Calculated properties

Task: estimate the r2SCAN result for monoclinic LiSrScF6 [P21/c].
Answer: theoretical energy band gap 7.84 eV

Task: estimate the HSE06 result for tetragonal CsAu2P [I41/amd].
Answer: theoretical energy band gap 1.75 eV

Q: What does r2SCAN give for monoclinic Na5VO4(SO4) [Pc]?
A: The theoretical energy band gap is 4.58 eV.

Task: estimate the r2SCAN result for hexagonal ThIF3 [P-6m2].
Answer: theoretical energy band gap 2.00 eV

Task: estimate the r2SCAN result for trigonal SrCa5Sn3 [P3m1].
Answer: theoretical energy band gap 0.77 eV

Q: What does HSE06 give for orthorhombic BaB2O4 [Aea2]?
A: The theoretical energy band gap is 6.48 eV.
In the lab, BaB2O4 (R3c) shows an optical gap of 6.43 eV.

Task: estimate the r²SCAN+rVV10 result for orthorhombic TaO2F [Pnma].
Answer: theoretical energy band gap 2.96 eV
Experiment gives TaO2F (Pm-3m) an optical gap of 4.1 eV (powder, diffuse reflectance).

Task: estimate the r²SCAN+rVV10 result for monoclinic K2OsI6 [P21/c].
Answer: theoretical energy band gap 0.36 eV

Q: What does HSE06 give for tetragonal NaCuS [P4/nmm]?
A: The theoretical energy band gap is 1.63 eV.

Task: estimate the HSE06 result for hexagonal LiFeAlH6 [P6322].
Answer: theoretical energy band gap 4.13 eV

Q: What does r2SCAN give for orthorhombic YOBr [Pmmn]?
A: The theoretical energy band gap is 4.96 eV.

Task: estimate the r²SCAN+rVV10 result for monoclinic Cs4Cd2Br3Cl5 [Pm].
Answer: theoretical energy band gap 4.30 eV

Task: estimate the r²SCAN+rVV10 result for rhombohedral BaTiO3 [R3m].
Answer: theoretical energy band gap 2.74 eV
Experiment gives BaTiO3 (perovskite, P4mm) a band gap of 3.3 eV (approximate).

Q: What does HSE06 give for tetragonal Na2SnSiS4 [I-42m]?
A: The theoretical energy band gap is 2.72 eV.

Q: What does evGW0 give for orthorhombic NaZnP [Pnma]?
A: The theoretical energy band gap is 1.88 eV.

Q: What does r2SCAN give for orthorhombic Ag2Hg3S4 [I222]?
A: The theoretical energy band gap is 1.43 eV.